First-principles data

| formula | space group | case | theory | remark | result | expt. |
|---|---|---|---|---|---|---|
| Ti₂Co₃Al | P4/mmm | - | LDA | - | net magnetic moment 0.2 μB/atom | - |
| Cu₇In | Fm-3m | - | GGA-PBEsol | - | bulk modulus 147 GPa | - |
| Mn₂AgSnS₄ | I-4 | - | r²SCAN | - | largest spin moment on one atom 4.237 μB | - |
| Zr₂IrSi₂ | Immm | - | vdW-DF | doubtful: the average over energy may be far from the value at the Fermi level itself, and can even change the other way | density of states within about 0.2 eV of the Fermi level 0.571 states/eV per atom | - |
| BaZnSi | P63/mmc | +2.4% biaxial strain in the (10-10) plane | r²SCAN | - | volume 28 Å³/atom | unstrained BaZnSi (P63/mmc): volume = 26.90 Å³/atom (diffraction) |
| Al₂B₄SbPAs₄ | Cm | - | HSE | doubtful | mean electron effective mass 0.33 m_e | - |
| ScCrO₄ | I4₁/amd | initial space group I41/amd | LAK | - | density of states within about 0.4 eV of the Fermi level 0.273 states/eV per atom; spin polarisation near the Fermi level 99.94 %; largest spin moment on one atom 1.071 μB | - |
| HfZr3Si2C6 | P3m1 | - | HSE | doubtful: it includes the strain energy of another functional's geometry | formation energy -0.1 eV/atom | - |